First-principles data

crystal	symmetry	system	method	remark	result	observed
In2Ga2PAs3	R3m	-	PET-OMat-S (machine-learned potential)	-	formation energy per atom -0.25 eV atom⁻¹	-
AlB2N2P	I-4m2	-	GGA-PBEsol	-	B_0 217 GPa	-
ZrSnS3Se	P3m1	-	r2SCAN+rVV10	-	V/N 23.8 Å³ per atom	-
Cd4SSeTe2	R3m	-	r²SCAN	-	V/N 31.0 Å³ per atom	-
TaNb	Cmme	on the lattice of TaW	HSEsol	-	theoretical bandgap energy 0.00 eV	-
Hf2S4Br3Cl	P1	-	HSE06+D3(BJ)	-	theoretical min. direct gap 2.607 eV	-
BaCaSn2O6	Imm2	-	r2SCAN+D3(BJ)	-	V/N 13.3 Å³ per atom	-
KCa4Sb3	P4/mmm	-	MS0	-	V/N 40.7 Å³ per atom	-
IrNiCu2	P4mm	-	revTPSS	-	V/N 11.8 Å³ per atom	-
Ga5PAs3Sb	Imm2	on the lattice of Al5PAs3Sb	HSE	-	theoretical bandgap energy 1.10 eV	-
TiCuAl2	P4mm	-	PET-OMat-S (machine-learned potential)	-	lowest zone-centre optic mode frequency (negative when imaginary) 147.6 cm^-1	-
TaRuFe4	F-43m	-	MACE-MPA-0 (machine-learned potential)	-	formation energy per atom -0.11 eV atom⁻¹	-
Zr2Ti2GeSi	P4mm	-1% biaxial strain in the (001) plane	r²SCAN	-	out-of-plane strain ε_⊥ for the (001) orientation 0.559 %	-
Y2ZnGeN4	I-4	-	HSE	-	theoretical bandgap energy 3.31 eV	-
SrCa2SnO	P4/mmm	-	GGA-PBEsol	doubtful: the cell and its end members may not have kept one structure	ΔH_mix relative to Ca3SnO (Pm-3m) and Sr3SnO (Pm-3m) 23.01 meV atom⁻¹	-
Al5AsSb4	I-4m2	-	r²SCAN	-	electron effective mass 0.22 m_e	-
NaIrS2	P-3m1	-	LDA	doubtful: it includes the strain energy of another functional's geometry	formation energy per atom -0.83 eV atom⁻¹	-
HfPt2Si2	I4/mmm	-	LDA	-	lowest zone-centre optic mode frequency (negative when imaginary) -59.04 cm^-1	-
VTe2	P63mc	-	rVV10	-	V/N 26.9 Å³ per atom	VTe2 (C2/m): volume = 24.47 Å³/atom (diffraction)
MgLaMn2Al	I-4m2	-	HSE	doubtful: it relaxed to a cell whose proportions differ from the given one's by over 8%	theoretical bandgap energy 0.00 eV	-
ordered Ge0.25Si0.75	P-4m2	+1.5% shear strain between [100] and [001]	r²SCAN	-	average nearest-neighbour interatomic distance 2.363 Å; shortest Ge nearest-neighbour distance 2.386 Å; longest Ge bond length in the first coordination shell 2.402 Å	-
full-Heusler Co2FeAl	-	-2% biaxial strain in the (001) plane	PBEsol+DMFT	-	maximum dynamically screened moment of a d shell in the paramagnetic state 2.509 μ_B; highest instantaneous on-site magnetic moment of the d electrons 2.735 μ_B	-
Cs2GeCl2Br2	I4/mmm	-	SevenNet-0 (machine-learned potential)	-	B_0 15 GPa	-
Sr4PBiO	I4mm	-	GGA-PBEsol	-	C33 78.07 GPa; C44 25.31 GPa; Poisson's ratio (Voigt–Reuss–Hill average) 0.235; polycrystalline longitudinal elastic wave velocity v_l 4.040 km s⁻¹; aggregate shear-wave velocity V_S 2.377 km s⁻¹; elastic Debye temperature θ_D 256.6 K	-